{"compound": "trigonal BaYNi2P2 (barium yttrium nickel phosphide)", "space_group": "P-3m1", "method": "DFT (r2SCAN)", "ħω_p (intraband, unscreened) [eV]": 3.74, "minimum principal-axis bare plasma energy ħω_p,min [eV]": 1.55, "first (lowest) plasmon energy [eV]": 12.96, "plasmonic figure of merit −ε′/ε″ at 633 nm": 0.11, "solar absorptivity of the opaque material [%]": 51, "luminous transmittance of a 10 nm thick film [%]": 49}
{"compound": "tetragonal Fe2CuGa intermetallic", "space_group": "I4/mmm", "method": "DFT (r2SCAN)", "ħω_p (intraband, unscreened) [eV]": 6.24, "minimum principal-axis bare plasma energy ħω_p,min [eV]": 5.99, "first (lowest) plasmon energy [eV]": 16.60, "plasmonic figure of merit −ε′/ε″ at 633 nm": 0.38, "solar absorptivity of the opaque material [%]": 36, "luminous transmittance of a 10 nm thick film [%]": 29}
{"compound": "Y2ScNi", "space_group": "Pnma", "method": "DFT (r2SCAN)", "ħω_p (intraband, unscreened) [eV]": 1.77, "minimum principal-axis bare plasma energy ħω_p,min [eV]": 1.54, "first (lowest) plasmon energy [eV]": 12.35, "solar absorptivity of the opaque material [%]": 44, "luminous transmittance of a 10 nm thick film [%]": 26, "hyperbolic spectral bandwidth Δ(ħω) [eV]": 0.00}
{"compound": "BaPd2In2Ga", "space_group": "P4/mmm", "method": "DFT (r2SCAN)", "ħω_p (intraband, unscreened) [eV]": 4.20, "minimum principal-axis bare plasma energy ħω_p,min [eV]": 2.73, "first (lowest) plasmon energy [eV]": 10.84, "plasmonic figure of merit −ε′/ε″ at 633 nm": 0.07, "solar absorptivity of the opaque material [%]": 40, "luminous transmittance of a 10 nm thick film [%]": 26}
{"compound": "orthorhombic TiNb2V2B6 (titanium niobium vanadium boride)", "space_group": "Cmmm", "method": "DFT (r2SCAN)", "ħω_p (intraband, unscreened) [eV]": 3.60, "minimum principal-axis bare plasma energy ħω_p,min [eV]": 3.34, "first (lowest) plasmon energy [eV]": 22.72, "solar absorptivity of the opaque material [%]": 43, "luminous transmittance of a 10 nm thick film [%]": 24, "hyperbolic spectral bandwidth Δ(ħω) [eV]": 0.00}
{"compound": "monoclinic H6KN2S", "space_group": "C2/c", "method": "r²SCAN+rVV10", "ħω_p (intraband, unscreened) [eV]": 2.71, "minimum principal-axis bare plasma energy ħω_p,min [eV]": 0.02, "first (lowest) plasmon energy [eV]": 2.30, "interband absorption onset energy [eV]": 2.70, "transparency bandwidth above the plasmon resonance [eV]": 0.40, "solar absorptivity of the opaque material [%]": 72}
{"compound": "rhombohedral SrPt2In intermetallic", "space_group": "R-3m", "method": "DFT (r2SCAN)", "ħω_p (intraband, unscreened) [eV]": 5.30, "minimum principal-axis bare plasma energy ħω_p,min [eV]": 2.44, "first (lowest) plasmon energy [eV]": 10.31, "plasmonic figure of merit −ε′/ε″ at 633 nm": 0.92, "solar absorptivity of the opaque material [%]": 38, "luminous transmittance of a 10 nm thick film [%]": 49}
{"compound": "tetragonal La2MgSnC (lanthanum magnesium tin carbide)", "space_group": "P4/mmm", "method": "DFT (r2SCAN)", "ħω_p (intraband, unscreened) [eV]": 1.70, "first (lowest) plasmon energy [eV]": 12.38, "solar absorptivity of the opaque material [%]": 54, "luminous transmittance of a 10 nm thick film [%]": 30, "hyperbolic spectral bandwidth Δ(ħω) [eV]": 0.00, "average interband contribution to Im(ε) in the 800–2500 nm range": 19}
{"compound": "rhombohedral Y2IrZn16 intermetallic", "space_group": "R3m", "method": "DFT (r2SCAN)", "ħω_p (intraband, unscreened) [eV]": 3.18, "minimum principal-axis bare plasma energy ħω_p,min [eV]": 3.00, "first (lowest) plasmon energy [eV]": 13.56, "plasmonic figure of merit −ε′/ε″ at 633 nm": 0.29, "solar absorptivity of the opaque material [%]": 35, "luminous transmittance of a 10 nm thick film [%]": 22}
{"compound": "orthorhombic Pd3Ag intermetallic", "space_group": "Cmmm", "method": "DFT (r2SCAN)", "ħω_p (intraband, unscreened) [eV]": 6.23, "minimum principal-axis bare plasma energy ħω_p,min [eV]": 5.87, "first (lowest) plasmon energy [eV]": 7.35, "plasmonic figure of merit −ε′/ε″ at 633 nm": 0.68, "solar absorptivity of the opaque material [%]": 29, "luminous transmittance of a 10 nm thick film [%]": 27}
{"compound": "cubic RuPtCuSi (ruthenium platinum copper silicide)", "space_group": "F-43m", "method": "DFT (r2SCAN)", "ħω_p (intraband, unscreened) [eV]": 5.61, "first (lowest) plasmon energy [eV]": 20.09, "solar absorptivity of the opaque material [%]": 44, "luminous transmittance of a 10 nm thick film [%]": 29, "average interband contribution to Im(ε) in the 800–2500 nm range": 21}
{"compound": "cubic LiPtIn2 intermetallic", "space_group": "Fm-3m", "method": "DFT (r2SCAN)", "ħω_p (intraband, unscreened) [eV]": 7.24, "first (lowest) plasmon energy [eV]": 12.36, "solar absorptivity of the opaque material [%]": 35, "luminous transmittance of a 10 nm thick film [%]": 32, "average interband contribution to Im(ε) in the 800–2500 nm range": 9.3}
{"compound": "cubic YMg16Al12 intermetallic", "space_group": "I-43m", "method": "DFT (r2SCAN)", "ħω_p (intraband, unscreened) [eV]": 4.02, "first (lowest) plasmon energy [eV]": 13.14, "plasmonic figure of merit −ε′/ε″ at 633 nm": 1.2, "solar absorptivity of the opaque material [%]": 20, "luminous transmittance of a 10 nm thick film [%]": 13, "average interband contribution to Im(ε) in the 800–2500 nm range": 75}
{"compound": "Ti3VC2Sb2", "space_group": "P3m1", "method": "DFT (r2SCAN)", "ħω_p (intraband, unscreened) [eV]": 4.23, "minimum principal-axis bare plasma energy ħω_p,min [eV]": 2.77, "first (lowest) plasmon energy [eV]": 17.10, "plasmonic figure of merit −ε′/ε″ at 633 nm": 0.22, "solar absorptivity of the opaque material [%]": 43, "luminous transmittance of a 10 nm thick film [%]": 30}
{"compound": "cubic Ca19Ag8N7 (calcium silver nitride)", "space_group": "Fm-3m", "method": "DFT (r2SCAN)", "ħω_p (intraband, unscreened) [eV]": 2.06, "first (lowest) plasmon energy [eV]": 10.49, "plasmonic figure of merit −ε′/ε″ at 633 nm": 0.19, "solar absorptivity of the opaque material [%]": 57, "luminous transmittance of a 10 nm thick film [%]": 44, "average interband contribution to Im(ε) in the 800–2500 nm range": 9.1}
{"compound": "hexagonal Sr2Mg6Ga3 intermetallic", "space_group": "P-62m", "method": "DFT (r2SCAN)", "ħω_p (intraband, unscreened) [eV]": 3.68, "minimum principal-axis bare plasma energy ħω_p,min [eV]": 2.76, "first (lowest) plasmon energy [eV]": 11.01, "plasmonic figure of merit −ε′/ε″ at 633 nm": 0.42, "solar absorptivity of the opaque material [%]": 35, "luminous transmittance of a 10 nm thick film [%]": 33}
{"compound": "RuIr5Ga4", "space_group": "P4/mmm", "method": "DFT (r2SCAN)", "ħω_p (intraband, unscreened) [eV]": 5.46, "minimum principal-axis bare plasma energy ħω_p,min [eV]": 5.36, "plasmonic figure of merit −ε′/ε″ at 633 nm": 0.35, "solar absorptivity of the opaque material [%]": 34, "luminous transmittance of a 10 nm thick film [%]": 26, "hyperbolic spectral bandwidth Δ(ħω) [eV]": 0.00}
{"compound": "fluorite-type Ga2Pt", "method": "DFT (r2SCAN)", "ħω_p (intraband, unscreened) [eV]": 8.47, "first (lowest) plasmon energy [eV]": 14.85, "plasmonic figure of merit −ε′/ε″ at 633 nm": 2.6, "solar absorptivity of the opaque material [%]": 22, "luminous transmittance of a 10 nm thick film [%]": 50, "average interband contribution to Im(ε) in the 800–2500 nm range": 21}
{"compound": "orthorhombic SrMgInAl2 intermetallic", "space_group": "Imm2", "method": "DFT (r2SCAN)", "ħω_p (intraband, unscreened) [eV]": 4.19, "minimum principal-axis bare plasma energy ħω_p,min [eV]": 2.80, "first (lowest) plasmon energy [eV]": 11.82, "solar absorptivity of the opaque material [%]": 42, "luminous transmittance of a 10 nm thick film [%]": 18, "hyperbolic spectral bandwidth Δ(ħω) [eV]": 0.32}
{"compound": "HfAuZn", "space_group": "P-6m2", "method": "DFT (r2SCAN)", "ħω_p (intraband, unscreened) [eV]": 5.62, "minimum principal-axis bare plasma energy ħω_p,min [eV]": 4.23, "first (lowest) plasmon energy [eV]": 13.72, "plasmonic figure of merit −ε′/ε″ at 633 nm": 0.15, "solar absorptivity of the opaque material [%]": 41, "luminous transmittance of a 10 nm thick film [%]": 28}
{"compound": "tetragonal Ba2Mg3AgGe4 (barium magnesium silver germanide)", "space_group": "P-4m2", "method": "DFT (r2SCAN)", "ħω_p (intraband, unscreened) [eV]": 4.02, "minimum principal-axis bare plasma energy ħω_p,min [eV]": 2.24, "first (lowest) plasmon energy [eV]": 1.87, "transparency bandwidth above the plasmon resonance [eV]": 0.00, "solar absorptivity of the opaque material [%]": 45, "luminous transmittance of a 10 nm thick film [%]": 39}
{"compound": "tetragonal Y2Cu4InGe3 (yttrium copper indium germanide)", "space_group": "P-4m2", "method": "DFT (r2SCAN)", "ħω_p (intraband, unscreened) [eV]": 4.63, "minimum principal-axis bare plasma energy ħω_p,min [eV]": 3.69, "first (lowest) plasmon energy [eV]": 14.76, "solar absorptivity of the opaque material [%]": 43, "luminous transmittance of a 10 nm thick film [%]": 23, "hyperbolic spectral bandwidth Δ(ħω) [eV]": 0.00}
{"compound": "monoclinic Au3Zn5 intermetallic", "space_group": "C2/m", "method": "DFT (r2SCAN)", "ħω_p (intraband, unscreened) [eV]": 5.32, "minimum principal-axis bare plasma energy ħω_p,min [eV]": 5.16, "first (lowest) plasmon energy [eV]": 11.56, "plasmonic figure of merit −ε′/ε″ at 633 nm": 0.63, "solar absorptivity of the opaque material [%]": 26, "luminous transmittance of a 10 nm thick film [%]": 12}
{"compound": "IrPt2Zn8", "space_group": "Immm", "method": "DFT (r2SCAN)", "ħω_p (intraband, unscreened) [eV]": 5.45, "minimum principal-axis bare plasma energy ħω_p,min [eV]": 3.82, "first (lowest) plasmon energy [eV]": 14.03, "plasmonic figure of merit −ε′/ε″ at 633 nm": 0.21, "solar absorptivity of the opaque material [%]": 38, "luminous transmittance of a 10 nm thick film [%]": 27}
{"compound": "monoclinic La2RhPd intermetallic", "space_group": "P21/m", "method": "DFT (r2SCAN)", "ħω_p (intraband, unscreened) [eV]": 4.30, "minimum principal-axis bare plasma energy ħω_p,min [eV]": 3.91, "first (lowest) plasmon energy [eV]": 10.50, "solar absorptivity of the opaque material [%]": 46, "luminous transmittance of a 10 nm thick film [%]": 21, "hyperbolic spectral bandwidth Δ(ħω) [eV]": 0.00}
{"compound": "Sc3Co2Ni", "space_group": "P4/mmm", "method": "DFT (r2SCAN)", "ħω_p (intraband, unscreened) [eV]": 4.82, "minimum principal-axis bare plasma energy ħω_p,min [eV]": 4.53, "first (lowest) plasmon energy [eV]": 13.59, "solar absorptivity of the opaque material [%]": 48, "luminous transmittance of a 10 nm thick film [%]": 33, "hyperbolic spectral bandwidth Δ(ħω) [eV]": 0.00}
{"compound": "tetragonal AsSiTi", "space_group": "P4/nmm", "method": "DFT (r2SCAN)", "ħω_p (intraband, unscreened) [eV]": 4.65, "minimum principal-axis bare plasma energy ħω_p,min [eV]": 2.41, "first (lowest) plasmon energy [eV]": 19.48, "solar absorptivity of the opaque material [%]": 49, "luminous transmittance of a 10 nm thick film [%]": 19, "hyperbolic spectral bandwidth Δ(ħω) [eV]": 0.00}
{"compound": "Sr2Rh3PdBi4", "space_group": "P-4m2", "method": "r²SCAN+rVV10", "ħω_p (intraband, unscreened) [eV]": 4.03, "minimum principal-axis bare plasma energy ħω_p,min [eV]": 2.63, "first (lowest) plasmon energy [eV]": 10.77, "plasmonic figure of merit −ε′/ε″ at 633 nm": 0.37, "solar absorptivity of the opaque material [%]": 42, "luminous transmittance of a 10 nm thick film [%]": 47}
{"compound": "HfSi2", "space_group": "Fddd", "method": "DFT (r2SCAN)", "ħω_p (intraband, unscreened) [eV]": 5.90, "minimum principal-axis bare plasma energy ħω_p,min [eV]": 5.56, "first (lowest) plasmon energy [eV]": 19.41, "solar absorptivity of the opaque material [%]": 43, "luminous transmittance of a 10 nm thick film [%]": 19, "hyperbolic spectral bandwidth Δ(ħω) [eV]": 0.00, "measured": "HfSi2 (Cmcm): plasma energy = 1.5 eV (Drude parameters from optical data collated by Nava et al.)"}
{"compound": "Mg15Hf", "space_group": "P-6m2", "method": "DFT (r2SCAN)", "ħω_p (intraband, unscreened) [eV]": 3.97, "minimum principal-axis bare plasma energy ħω_p,min [eV]": 3.22, "first (lowest) plasmon energy [eV]": 11.24, "plasmonic figure of merit −ε′/ε″ at 633 nm": 1.5, "solar absorptivity of the opaque material [%]": 19, "luminous transmittance of a 10 nm thick film [%]": 22}
{"compound": "Sr2Ag3Zn4Sn", "space_group": "P-4m2", "method": "DFT (r2SCAN)", "ħω_p (intraband, unscreened) [eV]": 4.39, "minimum principal-axis bare plasma energy ħω_p,min [eV]": 2.38, "first (lowest) plasmon energy [eV]": 10.06, "plasmonic figure of merit −ε′/ε″ at 633 nm": 0.67, "solar absorptivity of the opaque material [%]": 29, "luminous transmittance of a 10 nm thick film [%]": 27}
{"compound": "Ir4Ga3Al", "space_group": "P4/mmm", "method": "DFT (r2SCAN)", "ħω_p (intraband, unscreened) [eV]": 4.30, "minimum principal-axis bare plasma energy ħω_p,min [eV]": 4.11, "first (lowest) plasmon energy [eV]": 20.00, "solar absorptivity of the opaque material [%]": 47, "luminous transmittance of a 10 nm thick film [%]": 30, "hyperbolic spectral bandwidth Δ(ħω) [eV]": 0.00}